PBE run on AlAsO4 in I-4 finished: average volume per atom = 17.0 Å³/atom [measured: AlAsO4 (P3121): volume 13.68 Å³/atom (diffraction)]
LDA run on wurtzite GaAs in P6_3mc finished: average volume per atom = 22.3 Å³/atom [measured: GaAs (F-43m): volume 22.59 Å³/atom (diffraction)]
PET-MAD-S 1.6+D3(BJ) (machine-learned potential) run on ordered Mg0.5Cd0.5Te in P3m1 finished: average volume per atom = 33.8 Å³/atom
PBE run on InGa3Al4P6As2 in Cm finished: average volume per atom = 22.2 Å³/atom
PET-MAD-S 1.6 (machine-learned potential) run on Si2CGe in P3m1 finished: average volume per atom = 15.1 Å³/atom
PBEsol run on NiAs-type NiBi in P63/mmc finished: average volume per atom = 18.8 Å³/atom
PET-MAD-S 1.6 (machine-learned potential) run on Ga3PAsSb in Cm finished: average volume per atom = 23.7 Å³/atom
r2SCAN run on Sc2InN3 in P4/mmm finished: average volume per atom = 11.8 Å³/atom